Simulation summary

SnSi$_{3}$Ge$_{4}$ (P$\bar{4}$m2, no. 115) (uniaxial strain ε = +0.8% along [001]) was studied in r2SCAN meta-GGA (remark: without LO-TO splitting), where its top zone-centre optical mode equals 398 1/cm. KBaTiNbO$_{6}$ (F$\bar{4}$3m, no. 216) was studied in mBJ (remark: doubtful), where its conduction-band effective mass equals 0.66 m₀. Within EAM (force field), W$_{7}$Mo (C2/m, no. 12) (under biaxial strain of +0.5% in the (001) plane) is found to have an energy difference ΔE with respect to the unstrained lattice of 1.354 meV/atom and a direction-averaged in-plane stress σ$_{ip}$ (positive for tension) of 2.720 GPa. Within r2SCAN meta-GGA, Ga$_{3}$As$_{2}$Sb (Imm2, no. 44) (remark: without LO-TO splitting) is found to have a top zone-centre optical mode of 262 1/cm. HfO$_{2}$ (P4$_{2}$/nmc, no. 137) (uniaxial strain ε = +0.8% along [100]) was studied in r2SCAN meta-GGA, where its cell parameter along the c axis equals 5.199 Å, its crystallographic density D$_{x}$ equals 10.48 g cm⁻³, its mean NN distance equals 2.059 Å, its d$_{min}$(O–first shell) equals 2.055 Å, its longest O bond length in the first coordination shell equals 2.067 Å and its average lateral strain equals -0.272 %. Experimentally, unstrained HfO2 (phase not stated) has a density of 10.108 g/cm³ (X-ray diffraction). In$_{3}$AlSb$_{3}$As (Pm, no. 6) (uniaxial strain ε = +1.2% along [010]) was studied in PBE+D3(BJ), where its average volume per atom equals 32 Å^3/atom. Zr$_{6}$CN$_{3}$ (R3, no. 146) (uniaxial strain ε = +2.25% along [0001]) was studied in LDA (VWN), where its mean density of states in a window of roughly ±0.2 eV centred on E$_{F}$ equals 0.632 states/eV per atom. Within PBE+D3(BJ), WMo$_{3}$S$_{6}$Se$_{2}$ (Cm, no. 8) (at 4 gigapascals) is found to have a computed electronic band gap of 0.5 eV. MgZn$_{2}$O$_{3}$ (Cmc2$_{1}$, no. 36) (ordered, space group Cmc21, 44% unlike pairs) was studied in DFT (PBE), where its average volume per atom equals 12 Å^3/atom. PbZn$_{5}$STe$_{5}$ (P3m1, no. 156) was studied in DFT (PBEsol) (remark: without LO-TO splitting), where its top zone-centre optical mode equals 292 1/cm. Within MACE-MPA-0 (machine-learned potential), GeSnN2 (R-3m) (at 7.5 GPa) is found to have an average volume per atom of 13 Å^3/atom. Within r2SCAN+rVV10, Pb2TiSnO6 (P4mm) (+2% uniaxial strain along [110], other dimensions held) is found to have a computed direct band gap of 2.622 eV. InAl$_{2}$BN$_{4}$ (P3m1, no. 156) was studied in DFT-LDA, where its reciprocal of the direction-averaged inverse hole effective mass equals 0.733 m₀. Within DFT (PBE), Nd$_{2}$CoSiGe (C2/m, no. 12) is found to have a lattice parameter a of 11.11 Å, a lattice parameter b of 4.192 Å, a cell parameter along the c axis of 10.51 Å and a conventional-cell β of 119.8 °. GeSi$_{6}$C$_{7}$ (R3m, no. 160) was studied in GFN1-xTB (tight binding), where its reciprocal of the direction-averaged inverse hole effective mass equals 1.032 m₀. RuPd$_{2}$NiGe$_{2}$ (P$\bar{4}$m2, no. 115) was studied in DFT (PBE), where its average volume per atom equals 15 Å^3/atom. Within GFN1-xTB (tight binding), GeSi$_{5}$C$_{6}$ (P3m1, no. 156) is found to have a conduction-band effective mass of 0.66 m₀. PdTe (R$\bar{3}$m, no. 166) was studied in rev-vdW-DF2, where its average volume per atom equals 23 Å^3/atom. Measurements on PdTe (P63/mmc) find a volume of 21.17 Å³/atom (diffraction). Within PET-OMat-S+D3(BJ) (machine-learned potential), Y$_{2}$Sn$_{2}$O$_{5}$Se$_{2}$ (I4/mmm, no. 139) (at 4 gigapascals) is found to have an average volume per atom of 17 Å^3/atom. In5Ga3Se6S2 (P3m1) (+1.6% uniaxial strain along [0001], other dimensions held) was studied in PET-MAD-S 1.6+D3(BJ) (machine-learned potential), where its energy difference ΔE with respect to the unstrained lattice equals 0.799 meV/atom and its σ (uniaxial, tension positive) equals 0.580 GPa. Sr$_{5}$Mn$_{2}$BiO$_{10}$ (I4/mmm, no. 139) was studied in PBE+U, where its net spin moment equals 0.4 Bohr magnetons per atom. B2 FeCo (Pm$\bar{3}$m, no. 221) was studied in DFT (PBEsol), where its mean density of states in a window of roughly ±0.2 eV centred on E$_{F}$ equals 0.760 states/eV per atom, its ⟨v$_{F}$⟩ equals 3.703 10⁵ m/s, its spin polarization ratio near the Fermi energy equals -59.31 %, its shear modulus (VRH average) equals 98.72 GPa, its polycrystalline Young's modulus (Hill) equals 256.9 GPa and its elastic tensor component C$_{11}$ equals 290.5 GPa. Within PET-OMAD-S (machine-learned potential), Si-III ((001) plane strained biaxially by +2%, remaining dimensions unchanged) is found to have a lowest zone-center optical phonon frequency (negative if imaginary) of 120.7 1/cm. HfZr3O8 (Pmm2) (+2% biaxial strain in the (001) plane) was studied in DFT (PBE), where its average volume per atom equals 12 Å^3/atom.